According to DFT (PBEsol), HfN3NbZr (I4mm) ((110) in-plane biaxial strain of +2%, no out-of-plane cell relaxation) (remark: doubtful: the average over energy may be far from the value at the Fermi level itself, and can even change the other way) has a density of states within about 0.2 eV of the Fermi energy of 0.358 states/eV per atom.
According to DFT (r2SCAN), AsNb4P3 (Pmm2) (+1% biaxial strain parallel to (001)) has an a of 3.391 Å, a unit cell dimension b of 3.408 Å, a cell length c of 11.43 Å, a calculated density of 6.781 g/cm^3, an average distance from each atom to its closest neighbor of 2.554 Å and a minimum first-shell distance around Nb of 2.535 Å.
At the SevenNet-0 (machine-learned potential) level, Ge2Zn3As2O2 (I4/mmm) (remark: without LO-TO splitting) shows an ω_max(Γ) of 512 cm^-1.
According to PBE+D3(BJ), Hf2S2SeTe (P3m1) (lattice fixed to that of Mo2S2SeTe) has a calculated energy band gap of 0.00 eV.
At the DFT (PBE) level, AlIn2N6Sc3 (C2/m) shows an atomic volume of 11.5 A^3/atom.
According to DFT (r2SCAN), ZrS (P63/mmc) has a calculated density of 5.776 g/cm^3, an average distance from each atom to its closest neighbor of 2.642 Å, an a of 3.404 Å, a cell length c of 7.065 Å and an average distance from the S site to its 6 nearest neighbors of 2.642 Å.
At the DFT (PBEsol) level, Al2CdMgO8Sc2 (Pm) (lattice fixed to that of Sc2MgCdGa2O8) shows an orientationally averaged effective hole mass (harmonic average) of 1.642 m_0.
According to PET-OMat-S (machine-learned potential), C2CrHf3N2 (P4mm) (+1% biaxial strain parallel to (001)) has an atomic volume of 11.8 A^3/atom.
According to rigid-ion Morse (force field), Mg2ZnO3 (C2/m) (-2% biaxial strain in the (001) plane) has an energy difference ΔE with respect to the unstrained lattice of 8.616 meV atom⁻¹ and a direction-averaged in-plane stress σ_ip (positive for tension) of -7.664 GPa.
According to PBE+U, Ba3CrLuO6 (R-3c) has an enthalpy of formation of -3.15 eV atom⁻¹.
According to GFN1-xTB (tight binding), Al2GaPAs2 (Imm2) has an atomic volume of 22.1 A^3/atom.
According to DFT (r2SCAN), AlLaMgO4 (I4mm) has a calculated density of 5.027 g/cm^3, an average distance from each atom to its closest neighbor of 1.876 Å, an a of 3.822 Å, a cell length c of 11.50 Å and an average distance from the Al site to its 5 nearest neighbors of 2.167 Å.
According to DFT (PBEsol), cubic perovskite SrCoO3 (Pm-3m) has an atomic volume of 10.7 A^3/atom. In experiments on it, the volume is 11.23 Å³/atom (diffraction).
According to DFT (PBEsol), CGe2O6 (C2) (+1.5% [010]/[100] shear strain) has an average distance from each atom to its closest neighbor of 1.547 Å, a minimum first-shell distance around O of 1.393 Å and a longest O–neighbour distance in the first coordination sphere of 1.739 Å.
At the DFT (r2SCAN) level, a sheet of MoS2 (+2.4% biaxial strain in its plane) (remark: without LO-TO splitting) shows an ω_max(Γ) of 458 cm^-1.
According to RPBE+D3, CNa2SeZn2 (P4mm) (-1.2% uniaxial strain parallel to [001]) has a calculated minimum direct band gap of 0.788 eV.
According to optB86b-vdW, YHF (F-43m) has a density of states within about 0.2 eV of the Fermi energy of 0.413 states/eV per atom and an average Fermi velocity of 4.373 10⁵ m/s.
According to PBE+D3(BJ), selenium (Pbam) has a density of states within about 0.2 eV of the Fermi energy of 0.469 states/eV per atom and an energy relative to the C2/m phase of 3.47 meV atom⁻¹.
At the RPBE level, epsilon-iron shows a density of states within about 0.2 eV of the Fermi energy of 1.306 states/eV per atom, an average Fermi velocity of 3.490 10⁵ m/s and a ΔE vs. BCC of 171.3 meV atom⁻¹.
At the DFT (PBE) level, Sc2InGaO6 (Cm) (-0.75% uniaxial strain along [010]) shows an average electron effective mass of 0.46 m_0.
According to MACE-MPA-0 (machine-learned potential), AgAu2CoSn4 (P2/m) (-0.5% uniaxial strain parallel to [010]) has an energy difference ΔE with respect to the unstrained lattice of 0.095 meV atom⁻¹ and a uniaxial normal stress (compression negative) of -0.279 GPa.
According to DFT (PBE), tetragonal perovskite strontium hafnate ((001) in-plane biaxial strain of -2.4%, no out-of-plane cell relaxation) has a direction-averaged in-plane stress σ_ip (positive for tension) of -9.156 GPa.
According to TPSS, TlTe (I4/mcm) (remark: doubtful) has a density of states within about 0.4 eV of the Fermi energy of 0.240 states/eV per atom.
At the HSE06@PBE level, zirconium molybdate (P-3m1) shows a calculated minimum direct band gap of 4.981 eV.